First-principles data

crystal	symmetry	case	theory	remark	result	lab value
cubic ZrBaO3	-	[110]–[001] shear strain: +3%	HISS+SOC	-	calculated Eg 5.32 eV	unstrained ZrBaO3 (cubic perovskite, Pm-3m): band gap 4.74 eV (UV-visible transmittance)
Sr3SeTe2	P-3m1	-	DFT-r2SCAN	-	lowest zone-centre optic mode frequency (negative when imaginary) 65.94 1/cm; lattice thermal conductivity (κxx + κyy + κzz)/3 at room temperature 5.850 W m⁻¹ K⁻¹; 300 K lattice thermal conductivity (LTC) transverse to the c axis 5.599 W m⁻¹ K⁻¹; lattice contribution to the c-axis thermal conductivity at room temperature 6.353 W m⁻¹ K⁻¹; orientation-averaged phonon thermal conductivity at room temperature for isotopically pure material 6.026 W m⁻¹ K⁻¹	-
NaCl2F	P4/mmm	-	DFT (LDA)	-	calculated minimum direct band gap 1.339 eV	-
Ga2Sc2AlN5	R-3m, No. 166	-	PET-OMAD-S (machine-learned potential)	-	elastic modulus C44 111.9 GPa; Poisson's ratio νH in the Hill approximation 0.249; longitudinal sound speed in the polycrystalline material 8.486 km/s; S-wave velocity of the polycrystalline material 4.906 km/s; Debye temperature from elastic wave velocities 755.3 K	-
Cu2In	R3m	-	BEEF-vdW	-	direction-averaged ωp 8.040 eV; in-plane Drude plasma frequency 7.923 eV; free-carrier plasma energy in the c direction 8.269 eV; product of resistivity and electron mean free path, averaged over directions 8.919 10⁻¹⁶ Ω m²; (ρλ)_ab 9.040 10⁻¹⁶ Ω m²; bulk resistivity × MFP, c direction 8.689 10⁻¹⁶ Ω m²	-
Pd5InAs	P4/mmm, No. 123	-	DFT-PBEsol	-	DOS near EF (about ±0.2 eV) 0.151 states/eV per atom	-
Ga2InSb2P	Cmc21, No. 36	-	DFT-r2SCAN	-	E_f -0.25 eV/atom	-
Zn2MgSe3	Pmn21, No. 31	-	HLE17	-	electron band mass 0.20 mₑ	-
SiS2	P3221, No. 154	-	DFT-HSE06	-	calculated minimum direct band gap 3.709 eV	-
VZrBr6	P-31m, No. 162	1.5 GPa	HSE06+D3(BJ)	-	maximum phonon frequency at Γ (simulation cell) 296.8 1/cm; largest local spin magnetic moment μ_spin 2.540 μB	-
zinc-blende GaN	F-43m	-	PET-OMAD-S (machine-learned potential)	-	Hill shear modulus 100.0 GPa; Young's modulus (Voigt–Reuss–Hill average) 253.0 GPa; total energy per atom referenced to the wurtzite (B4) structure 4.09 meV per atom; Poisson's ratio νH in the Hill approximation 0.265; HV (empirical estimate) 15.10 GPa; longitudinal sound speed in the polycrystalline material 7.156 km/s	Knoop hardness 1830 kgf/mm² (zincblende); GaN (F-43m): Young's modulus 293 GPa (film, Berkovich nanoindentation); GaN (P63mc): Poisson's ratio 0.23 (biaxial strain, survey of literature data, x-ray lattice strain); GaN (wurtzite, P63mc): shear modulus 121 GPa (single crystal, indentation), longitudinal speed of sound 8 km/s
Ti3Sn	Pm-3m	+0.5% uniaxial strain along [111]	HSEsol	doubtful	mean Fermi speed 2.204 10⁵ m/s	-